AgCu₂S₂O₁₀ [C2/m], -2% uniaxial deformation along [010] by DFT-PBEsol => V/N 12 A^3/atom
PdAu₆ [R3̄m] by EAM (force field) => V/N 17 A^3/atom
spinel nickel germanate, at 5 GPa by rigid-ion Morse (force field) => V/N 10 A^3/atom
C₇H₁₃Cl₂N [P2₁2₁2₁], at 0.5 GPa by PET-OMAD-S+D3(BJ) (machine-learned potential) => V/N 8 A^3/atom; vs experimental value: C7H13Cl2N (P212121) at ambient pressure: volume = 9.96 Å³/atom (293 K, diffraction)
ordered Sc₂S₀.₅Se₂.₅ [C2/m], +2.4% uniaxial deformation along [100] by DFT-r2SCAN => V/N 24 A^3/atom
VPtGa [Cmcm] by DFT-PBEsol => V/N 14 A^3/atom
LaLuMn₂Al₆ [Fm3̄m] by DFT (LDA) => V/N 18 A^3/atom
ordered CuGeS₀.₅Se₁.₅ [I4/mmm], at 4 GPa by DFT-PBEsol => V/N 17 A^3/atom
silver tricyanomethanide [Ima2], (010) in-plane biaxial strain of -0.8% by rev-vdW-DF2 => V/N 15 A^3/atom
SrGeF6 [Fm-3m] by DFT-HSE06 => V/N 19 A^3/atom
AsF3 [Ama2] by optB88-vdW => V/N 17 A^3/atom
Co₂PtAl₄ [R3̄m] by DFT-PBEsol => V/N 13 A^3/atom